We ran r2SCAN meta-GGA on P substituting for O (4-fold site) in Sr3Sc2O5Te (P4/mmm) (5% P) and found that its c is 11.41 angstrom, its mean dopant–neighbour distance over the 2 closest atoms is 2.439 angstrom and its relative change in volume per atom is 4.016 %.
We ran HSE06 hybrid DFT on HfW3C4(010) surface (C2/m) (thickness t = 6.2 Å) and found that its WF is 4.1 eV.
When a neutral N monovacancy (next to 3 Hf and 3 Ti) in Hf2Ti2N3 (P-1) (supercell of 35 atoms) is calculated with r2SCAN+SOC, the electronic density of states near the Fermi level (within about 0.4 eV) is 0.409 states/eV per atom.
When Cd5HgTe6 (P1) is calculated with HSE06 hybrid DFT, the calculated width of the largest electronic gap close to EF is 1.213 eV and the calculated energy gap between occupied and unoccupied states is 1.213 eV.
When NbWMo2Si2Ge6 (Imm2) is calculated with r2SCAN meta-GGA, the ρ is 8.907 g/cm³, the mean distance to the closest neighbouring atom is 2.669 angstrom, the unit cell dimension a is 4.678 angstrom, the b-axis lattice constant is 9.355 angstrom, the c is 8.184 angstrom and the average bond length from W to its 10 closest atoms is 2.696 angstrom.
When neutral antisite Zr on the Bi sublattice in Zr6RuBi2 (P31m) (27-atom supercell, referenced to the pure elements) is calculated with vdW-DF2 (remark: doubtful: it includes the strain energy of another functional's geometry), the E_f is 1.0 eV.
When a neutral Au vacancy (site 2 of 3) in NiAu5Cu6 (Cmmm) (36-atom cell, from the pure elements) is calculated with MACE-MPA-0 (machine-learned potential), the E_f is 1.3 eV.
When Sc2FeAl4Ge2(101) surface (I4/mmm) (thickness t = 7.8 Å) is calculated with r2SCAN meta-GGA, the specific surface energy is 1.6 J/m2.
When an Y atom occupying a Hf lattice site in HfO2 (Pca2_1) (doped with 12.5% yttrium) is calculated with DFT (PBEsol), the M_tot per cell is 0.972 Bohr magnetons and the maximum local spin moment is 0.143 Bohr magnetons.
We ran HSE06 hybrid DFT on PtGaSi(101) surface (P4/nmm) (thickness t = 10.1 Å) (remark: doubtful: it includes the strain energy of another functional's geometry) and found that its specific surface energy is 1.0 J/m2.
When Ag3Zn2Al6 (R-3m) is calculated with DFT (PBEsol), the electronic density of states near the Fermi level (within about 0.4 eV) is 0.336 states/eV per atom.
We ran SOGGA on Sn substituting for In in SrPtAuIn (R3m) (1 in 8) (remark: doubtful: the average over energy may be far from the value at the Fermi level itself, and can even change the other way) and found that its electronic density of states near the Fermi level (within about 0.4 eV) is 0.418 states/eV per atom.
We ran r2SCAN+D3(BJ)+SOC on neutral antisite S on the Se sublattice (site 2 of 5) in a sheet of Hf2TaSSe5 (27-atom supercell, referenced to the pure elements) (remark: doubtful: it includes the strain energy of another functional's geometry) and found that its E_f is -0.5 eV.
When a neutral Br-on-Ni antisite in FrNiBr3 (P63/mmc) (30-atom cell) is calculated with HSE03, the calculated width of the largest electronic gap close to EF is 1.634 eV, the calculated energy gap between occupied and unoccupied states is 1.286 eV, the M_tot per cell is 13 Bohr magnetons and the maximum local spin moment is 1.639 Bohr magnetons.
When Pd3Ni2(110) surface (C2/c) (thickness t = 8.2 Å) is calculated with HSE06 hybrid DFT, the total magnetic moment per atom is 0.6 Bohr magnetons per atom.
When SrTeF6(010) surface (C2/m) (thickness t = 9.5 Å) is calculated with r2SCAN meta-GGA, the ionisation energy is 6.5 eV.
We ran optPBE-vdW on the neutral Si self-interstitial in Y3Ag2Si4 (C2/m) (27-atom supercell, referenced to the pure elements) (remark: doubtful: it includes the strain energy of another functional's geometry) and found that its E_f is 1.5 eV.
We ran r2SCAN meta-GGA on H substituting for O (3-fold site) in InGaZnO4 (Cmcm) (12.5% H) and found that its unit cell dimension a is 5.818 angstrom, its b-axis lattice constant is 9.185 angstrom, its c is 6.423 angstrom, its mean dopant–neighbour distance over the 3 closest atoms is 2.074 angstrom and its relative change in volume per atom is 2.933 %.
When CdZn2Te3(100) surface (Cmc2_1) (thickness t = 6.6 Å) is calculated with DFT-LDA, the ionisation energy is 5.8 eV.
When Nb3MoAs6 (Cm) is calculated with r2SCAN meta-GGA, the ρ is 7.271 g/cm³, the mean distance to the closest neighbouring atom is 2.552 angstrom, the unit cell dimension a is 13.69 angstrom, the b-axis lattice constant is 3.349 angstrom, the c is 9.909 angstrom and the cell angle beta (conventional cell) is 124.1 degrees.
When Zn5HgSe6 (P1) is calculated with rev-vdW-DF2, the conduction-band effective mass is 0.08 m_e.
When MgHfN2 (Fdd2) is calculated with r2SCANh, the calculated band gap Eg is 3.6 eV.
When undoped Bi2OS2 (tetragonal layered, CeOBiS2 type, P4/nmm) is measured, the band gap is 0.99 eV (powder, diffuse reflectance). We ran DD-RSH-CAM on a Sb atom occupying a Bi lattice site (3-fold site) in Bi2OS2 (Cmc2_1) (substitution level 1/12) and found that its calculated width of the largest electronic gap close to EF is 1.998 eV and its calculated energy gap between occupied and unoccupied states is 1.998 eV.
When K2CdGeSe4 (I-42m) is calculated with r2SCAN meta-GGA, the ΔEf is -1.0 eV per atom.
We ran DFT (PBEsol) on RuPt3(110) surface (P4/mmm) (thickness t = 5.8 Å) (remark: doubtful) and found that its electronic density of states near the Fermi level (within about 0.2 eV) is 1.256 states/eV per atom.
When WMo2Si6(001) surface (Fmmm) (thickness t = 6.8 Å) is calculated with r2SCAN+SOC, the calculated band gap Eg is 0.0 eV.
When LaYAgAl (P4mm) is calculated with r2SCAN meta-GGA, the average volume per atom is 26 Å3/atom.
When a Ge atom occupying a P lattice site in NaAlPO4F (C2/c) (substitution level 1/4) is calculated with DD-r2SCANH, the calculated width of the largest electronic gap close to EF is 5.536 eV, the calculated energy gap between occupied and unoccupied states is 3.852 eV, the M_tot per cell is 1 Bohr magnetons and the maximum local spin moment is 0.439 Bohr magnetons.
We ran DFT (PBEsol) on a neutral As monovacancy (6-fold site) in CaPd6As4 (P-6m2) (33-atom supercell, referenced to the pure elements) and found that its E_f is 1.4 eV.
We ran r2SCAN meta-GGA on La3Ni2Si3(110) surface (Cmcm) (thickness t = 7.6 Å) and found that its WF is 3.1 eV.
When In5AlP4As2 (P-4m2) is calculated with r2SCAN meta-GGA, the calculated width of the largest electronic gap close to EF is 0.930 eV and the calculated energy gap between occupied and unoccupied states is 0.930 eV.
We ran DFT (PBEsol) on Ti5WRu6 (Immm) and found that its Debye temperature from elastic constants is 453.4 K.